Calculated properties

formula & space group & system & functional & result & experiment \\
\hline
A-lanthanum sesquioxide & - & +1.2% biaxial strain in the (0001) plane & HSE06@PBE & calculated band-gap energy 5.59 eV & unstrained La2O3 (P-3m1): band gap 5.4 eV (single crystal, optical absorption edge) \\
K2S & Fm-3m & +2% uniaxial strain along [111] & PET-OMat-S (machine-learned potential) & volume 35.0 Å³/atom & unstrained K2S (Fm-3m): volume 33.65 Å³/atom (diffraction) \\
rhombohedral ordered Sc$_{0.5}$Ga$_{0.5}$N & #166 & +1% biaxial strain in the (0001) plane & revTPSS & calculated smallest direct gap 2.799 eV & - \\
rhombohedral calcium carbodiimide & #166 & +0.75% biaxial strain in the (0001) plane & PBEsol & elastic tensor component C$_{33}$ 203.8 GPa; elastic tensor component C$_{44}$ 6.99 GPa; elastic strain energy 0.443 meV/atom; mean in-plane stress (negative in compression) 0.812 GPa; VRH Poisson's ratio 0.375 & - \\
tetragonal LaLuS$_2$ & #123 & - & PBE & density of electronic states g(E) within roughly 0.4 eV on either side of the Fermi level 0.464 states/eV per atom; mixing energy relative to LaS and LuS in the Fm$\bar{3}$m structure 107.7 meV/atom & - \\
rhombohedral ordered Sc$_{0.5}$In$_{0.5}$N & #166 & - & PBE & harmonic mean of the directional hole effective masses 0.415 m₀ & - \\
fcc Ca & Fm-3m & at 1.5 GPa & WC & average v$_F$ 3.291 10⁵ m/s & - \\
AuCu2In & P-3m1 & - & PBEsol & elastic Debye temperature θ$_D$ 184.8 K & - \\
rock salt titanium(III) nitride & #225 & +2.4% uniaxial strain along [111] & optB88-vdW & density of electronic states g(E) within roughly 0.2 eV on either side of the Fermi level 0.442 states/eV per atom; average v$_F$ 6.696 10⁵ m/s; direction-averaged Drude plasma frequency 7.462 eV; bare in-plane plasma frequency ω$_p$,ab 7.559 eV; c-axis Drude plasma frequency 7.265 eV; direction-averaged ρλ 6.122 10⁻¹⁶ Ω m² & unstrained TiN (Fm-3m): plasma energy 7 eV \\
tetragonal Ge$_2$SiC & #115 & +1.5% biaxial strain in the (001) plane & r2SCAN & density of electronic states g(E) within roughly 0.2 eV on either side of the Fermi level 0.040 states/eV per atom; elastic strain energy 4.785 meV/atom; mean in-plane stress (negative in compression) 3.099 GPa & - \\
tetragonal TaW$_2$ & #139 & - & EAM (force field) & volume 16.4 Å³/atom & - \\
K4ZnAs2 & R-3m & +2% biaxial strain in the (0001) plane & PBEsol & ε$_⊥$ (normal to the (0001) plane) -0.675 % & - \\